Rb2Sc2Bi2Te [I4/mmm] by PBEsol -> theoretical energy band gap 0.00 eV
InAl3P2SbAs [Cm] by HSE06 -> theoretical energy band gap 1.61 eV
Ca2MgPd4Ga3 [P-4m2] by BLYP -> theoretical energy band gap 0.00 eV
YSO (Y2SiO5) [Pnma] by LAK -> theoretical energy band gap 5.00 eV [experiment: Y2SiO5 (C2/c): optical gap = 6.69 eV (8 K)]
Cd2CoSn [P63/mmc] by PBEsol -> theoretical energy band gap 0.00 eV
ordered Mg1.5Zn0.5PbS2Se [P1], with the lattice vectors of Mg3ZnCd2S4Se2 by DSH -> theoretical energy band gap 2.95 eV
C8H7NS2 [P21] by HISS -> theoretical energy band gap 2.81 eV
germanium disulfide (GeS2) [P4_2/nmc], at 2 gigapascals by r2SCAN50 -> theoretical energy band gap 5.11 eV [experiment: GeS2 (phase not stated) at ambient pressure: band gap = 3.4 eV]
Pb2CdBeSe4 [P3m1] by HSE06 -> theoretical energy band gap 1.11 eV
RbKNaSb [P6_3mc] by HSEsol -> theoretical energy band gap 0.83 eV
ZnSc2GeN4 [I-42m] by M11 -> theoretical energy band gap 8.58 eV
rhenium trioxide (ReO3) [P6/mmm] by PBEsol -> theoretical energy band gap 0.00 eV [experiment: ReO3 (Pm-3m): band gap = 0 eV (a metal, no gap)]
NaIn2I3 [Immm] by HSE06 -> theoretical energy band gap 2.25 eV
Mg2SbAs3 [Cmc21], at 2 GPa by M08-HX -> theoretical energy band gap 3.13 eV
wurtz-kesterite copper zinc silicon sulfide, -1.5% strain along the [100] axis, no transverse cell relaxation by HSE06 -> theoretical energy band gap 3.22 eV [experiment: unstrained Cu2ZnSiS4 (wurtz-stannite, Pmn21): band gap = 3.1 eV (indirect, E parallel to c, extrapolated to 0 K)]
ordered Sr0.25Ca0.75Ni [P3m1] by HISS -> theoretical energy band gap 0.00 eV